First-principles data

Q: What does HSE06@PBE give for a GaZnPS(11-20) slab [R3m] (thickness t = 7.6 Å)?
A: The calculated energy band gap is 2.85 eV.

Task: estimate the DFT (PBEsol) result for Nb substituting for Ti in ZrTiO4 [C2/m] (1 in 6).
Answer: energy of substitution 1.95 eV

Q: What does DFT (PBE) give for the (010) surface of In2GaAl2P5 [Cm] (6.0 Å film)?
A: The EA is 4.81 eV.

Q: What does PET-OMat-S (machine-learned potential) give for a MoWGe2Si2(010) slab [Cm] (thickness t = 6.6 Å)?
A: The surface energy σ is 2.15 J/m^2.

Experimentally, unstrained BiTeCl (polar hexagonal layered, P63mc) has a band gap of 0.7 eV (optical spectroscopy).
Task: estimate the PBEsol+D3 result for BiTeCl [P63mc] (under +1.6% of biaxial strain in the (0001) plane (on the ordered crystal's own axes)).
Answer: calculated largest gap near E_F 0.978 eV and calculated ε(lowest unoccupied) − ε(highest occupied) 0.978 eV

As measured, LiAsSe2 (Cc) has a volume of 21.74 Å³/atom (100 K, diffraction).
Task: estimate the DFT (PBEsol) result for β-LiAsSe2.
Answer: atomic volume 20.7 Å³/atom

Q: What does PET-OMat-S (machine-learned potential) give for the point defect Al_Zn (site 1 of 4) in Zn2MgO3 [Cm] (1-in-12 replacement)?
A: The energy of substitution is -2.63 eV.

Task: estimate the DFT (PBE) result for ordered Ta0.5Nb0.5C [P-6m2].
Answer: DOS near E_F (about ±0.4 eV) 0.408 states/eV per atom

Task: estimate the PBE+D3(BJ) result for the point defect Ga_B^× (site 1 of 3) in Al2GaB3N6 [Cm] (36-atom simulation cell).
Answer: mean radial displacement of the defect's first coordination shell (positive outward) 0.238 Å and maximum change in position of a host atom 0.285 Å

Task: estimate the DFT (PBEsol) result for a rock-salt scandium bismuthide(001) slab [Fm-3m] (thickness t = 5.9 Å).
Answer: nearest-neighbor distance averaged over all atoms 2.962 Å, film thickness t from the outermost nuclear positions 3.440 Å and shortest interatomic contact 2.962 Å

Experimentally, NiSi2 (Fm-3m) has a work function of 5.03 eV.
Q: What does r2SCAN meta-GGA give for a CaF2-type nickel disilicide(111) slab (thickness t = 9.3 Å)?
A: The WF is 4.54 eV.

Q: What does HSE06@PBE give for ordered Al0.75Ga0.25P [P-43m]?
A: The calculated energy band gap is 2.31 eV.

Task: estimate the HSE06@PBE result for an ordered Sn0.5Si0.5O2(010) slab [Cmmm] (thickness t = 13.0 Å).
Answer: calculated energy band gap 3.08 eV

As measured, bulk SiO2 (P42/mnm) has an optical gap of 8.75 eV (single crystal, 290 K, optical absorption threshold).
Q: What does HSE06@PBE give for the (100) surface plane of stishovite (silica) [P42/mnm] (thickness t = 8.4 Å)?
A: The calculated smallest valence-to-conduction band gap at the same k-point is 6.743 eV.

Task: estimate the PET-OMat-S (machine-learned potential) result for Hg2As3I [C2/c].
Answer: incompressibility 30 GPa

Task: estimate the r2SCAN meta-GGA result for a B20 rhodium germanide(001) slab [P213] (thickness t = 4.8 Å).
Answer: WF 4.50 eV

Q: What does DFT (PBEsol) give for the point defect Si_B in tungsten tetraboride [Immm] (+1.5% biaxial strain in the (001) plane, 1/32 doping)?
A: The DOS near E_F (about ±0.4 eV) is 0.116 states/eV per atom.

Q: What does DFT (PBEsol) give for Cd substituting for In (site 1 of 3) in Au2In3Sb [R3m] (1 in 12)?
A: The a-axis lattice constant is 4.635 Å, the mean dopant-site bond length (CN = 10) is 3.102 Å and the per-atom volume change ΔV/V_0 is -0.453 %.

Q: What does r2SCAN meta-GGA give for an InHg2AgY4(11-20) slab [R-3m] (thickness t = 5.2 Å)?
A: The surface energy σ is 1.02 J/m^2.

Task: estimate the DFT (PBEsol) result for calcium carbide-II [C2/c].
Answer: calculated largest gap near E_F 1.730 eV and calculated ε(lowest unoccupied) − ε(highest occupied) 1.730 eV

Q: What does r2SCAN+D3(BJ) give for F substituting for O (site 1 of 3) in BaSrTa2O6 [P4/mmm] (1 in 24)?
A: The energy of substitution is 1.78 eV.

Q: What does DFT (PBE) give for SnInAg [Cm]?
A: The formation energy is 0.06 eV atom⁻¹.

Task: estimate the DFT (PBEsol) result for an AlB2N3(010) slab [Cc] (thickness t = 12.1 Å).
Answer: E_vac − E_VBM 5.35 eV

Task: estimate the DFT (PBEsol) result for the point defect Ti_Al (site 3 of 6) in Al6GaP7 [Cm] (1-in-18 replacement).
Answer: energy of substitution 1.03 eV